Calculations on hexagonal Sc$_{5}$Sn$_{3}$ (P6$_{3}$/mcm) with r2SCANh yield a cell volume per atom of 23 A^3/atom. Experimentally, it has a volume of 22.85 Å³/atom (diffraction). With optB88-vdW, we obtain for β-NaFeO2-type LiGaSe$_{2}$ a cell volume per atom of 24 A^3/atom. In the lab, LiGaSe2 (Pna21) shows a volume of 22.98 Å³/atom (diffraction). With hybrid DFT (HSE06), we obtain for δ-Y$_{2}$S$_{3}$ a cell volume per atom of 24 A^3/atom. Measurements on it find a volume of 23.57 Å³/atom (293 K, diffraction). With AM05, we obtain for hexagonal CaZnOS (P6$_{3}$mc) a cell volume per atom of 17 A^3/atom. Calculations on hexagonal Ba$_{3}$MgSb$_{2}$O$_{9}$ (P6$_{3}$/mmc) with PBE+D3 yield a cell volume per atom of 14 A^3/atom. Experimentally, it has a volume of 14.21 Å³/atom (diffraction). With BEEF-vdW, we obtain for zincblende ZnS (F-43m) a cell volume per atom of 20 A^3/atom. In the lab, it shows a volume of 19.78 Å³/atom (diffraction). Calculations on rhombohedral Cr$_{2}$O$_{3}$ (R-3c) with optB86b-vdW yield a cell volume per atom of 10 A^3/atom. When Cr2O3 (R-3c) is measured, the volume is 9.64 Å³/atom (diffraction). Calculations on trigonal Cs$_{3}$Bi$_{2}$Br$_{9}$ with r2SCAN0 yield a cell volume per atom of 39 A^3/atom. In experiments on it, the volume is 38.79 Å³/atom (diffraction). Calculations on C15 NdIr$_{2}$ with B3LYP yield a cell volume per atom of 19 A^3/atom. When it is measured, the volume is 18.33 Å³/atom (diffraction). With PET-OMat (a learned potential that was trained on PBE), at its own relaxed structure and not DFT's, we obtain for Nb2C (Pnma) a cell volume per atom of 14 A^3/atom. With OFR2, we obtain for Sn4As3 (R-3m) a cell volume per atom of 25 A^3/atom. As measured, Sn4As3 (R-3m) has a volume of 24.76 Å³/atom (diffraction). With revTPSS, we obtain for Heusler-type Mn$_{3}$Si a cell volume per atom of 11 A^3/atom. As measured, it has a volume of 11.67 Å³/atom (diffraction). With MS2, we obtain for tetragonal LaOBr (P4/nmm) a cell volume per atom of 22 A^3/atom. Experiment gives LaOBr (P4/nmm) a volume of 21.31 Å³/atom (diffraction). With DFT (r2SCAN), we obtain for wurtzite BeO a cell volume per atom of 7 A^3/atom. As measured, it has a volume of 6.90 Å³/atom (diffraction). Calculations on wulfenite (PbMoO$_{4}$) (with r2SCAN cell and atomic positions) with AFQMC (remark: in a supercell of 12 atoms, carried to the infinite crystal by the RPA) yield a cell volume per atom of 15 A^3/atom. In the lab, PbMoO4 (I41/a) shows a volume of 14.90 Å³/atom (diffraction). Calculations on grossite CaAl$_{4}$O$_{7}$ with DFT (r2SCAN) yield a cell volume per atom of 12 A^3/atom. In the lab, it shows a volume of 12.42 Å³/atom (295 K, diffraction).